Calculated properties

Stillinger-Weber (force field) gives CdHg₅S₂Se₄ [P1, triclinic] a bulk modulus of 56 GPa.
GGA-PBEsol gives BaCN₂ [C2/m, monoclinic] a volume of 19.9 Å³ per atom.
HSE predicts that In2GaB6 [R-3m] has an energy of formation of 0.52 eV per atom.
DFT-LDA predicts that tetragonal GeS₂ [I4̄2d, tetragonal] has a theoretical smallest direct gap of 2.428 eV.
r2SCAN+rVV10 predicts that Mg3V2O8 [R-3m] has a volume of 10.8 Å³ per atom.
HSE gives Ag₂AuTlTiSe₄ [P4̄2m, tetragonal] an energy of formation of -0.59 eV per atom.
PBE0-1/3+SOC predicts that HfTi2Pt4As4 [I-42m] has a theoretical smallest direct gap of 2.377 eV.
SevenNet-l3i5 (machine-learned potential) predicts that Na3HgF6 [R3] has a lowest optical phonon at the zone centre (negative if imaginary) of 113.5 cm⁻¹.
r2SCAN0 gives ordered KAgSe₀.₅Te₀.₅ [P6̄m2, hexagonal] a theoretical band gap of 1.68 eV.
HISS gives LaMgAg₂In₂ [P3̄m1, trigonal] a lowest optical phonon at the zone centre (negative if imaginary) of 46.29 cm⁻¹.
GGA-PBEsol predicts that WZ GaAs ((112̄0) plane strained biaxially by -1%) has a volume of 22.3 Å³ per atom. In experiments on unstrained GaAs (F-43m), the volume is 22.59 Å³/atom (diffraction).
r²SCAN predicts that ZrO2 [P42/nmc] has a density of 6.036 g/cm³, a mean distance to the nearest neighbour of 2.074 Å, a lattice constant a of 3.601 Å, a lattice constant c of 5.228 Å and a mean distance from the Zr site to its 7 nearest neighbours of 2.213 Å. As measured, it has a density of 6.1 g/cm³ (tetragonal, high-temperature form) and a = 5.11 Å (tetragonal, face-centred fluorite-type cell).